DFT results

Formula & Space group & System & Theory & Result & expt. \\
\hline
C₆H₁₀N₂O₄ & Ibam, orthorhombic & at a pressure of 4 GPa & DFT (LDA) & theoretical lowest direct bandgap 1.473 eV & - \\
Br₆Ca₂LiNa & R3, rhombohedral & with the lattice vectors of NaLiCa₂Cl₆ & DFT-HSE06 & theoretical lowest direct bandgap 6.336 eV & - \\
tin monoselenide & I4/m, tetragonal & +1.6% equibiaxial strain in (001) & mTASK & theoretical lowest direct bandgap 2.605 eV & unstrained SnSe (orthorhombic (GeS-type, Pnma)): smallest direct gap 1.07 eV (single crystal, 20 K, photoreflectance) \\
CdGaSbSe & R3m, rhombohedral & - & M06-SX & theoretical lowest direct bandgap 0.936 eV & - \\
C₁₂O₁₂Ru₄S₄ & I4̄3m, cubic & at a pressure of 3 GPa & GW (G0W0 from PBE) & theoretical lowest direct bandgap 4.215 eV & - \\
In3PAsSb & Pm & - & DFT-HSE06 & theoretical lowest direct bandgap 0.164 eV & - \\
CFKO₃Sr & P6̄m2, hexagonal & under biaxial strain of -3% in the (0001) plane, other dimensions fixed & DFT-PBEsol & theoretical lowest direct bandgap 4.279 eV & unstrained CFKO3Sr (P-6m2): optical gap 6.36 eV (single crystal, UV transmission cut-off wavelength) \\
C₈H₉NSe & P1̄, triclinic & at a pressure of 1.5 GPa & rev-vdW-DF2 & theoretical lowest direct bandgap 1.892 eV & - \\
InN₄Sc₃ & R3m, rhombohedral & - & GW (G0W0 from r2SCAN) & theoretical lowest direct bandgap 2.656 eV & - \\
Al₂AsP & R3m, rhombohedral & - & DFT-HSE06 & theoretical lowest direct bandgap 3.012 eV & - \\
AgCd₂InSe₄ & Cm, monoclinic & - & LAK & theoretical lowest direct bandgap 0.462 eV & - \\
Ba2Ag2Bi2Se3S3 & Pm & - & DFT-HSE06 & theoretical lowest direct bandgap 1.768 eV & - \\
AgBa₂CuSb₂ & P6̄m2, hexagonal & - & B3PW91 & theoretical lowest direct bandgap 1.320 eV & - \\
CCuNO & Cm, monoclinic & - & DFT-HSE06 & theoretical lowest direct bandgap 4.335 eV; directionally averaged hole effective mass (harmonic mean) 2.953 m_e & - \\
InGa2Al3As6 & P3m1 & +1.6% uniaxial strain along [11-20] & DD-r2SCANH & theoretical lowest direct bandgap 1.273 eV & - \\
C₁₈H₁₀S₄ & P1̄, triclinic & - & SCC-DFTB+LJ (tight binding) & theoretical lowest direct bandgap 1.082 eV & - \\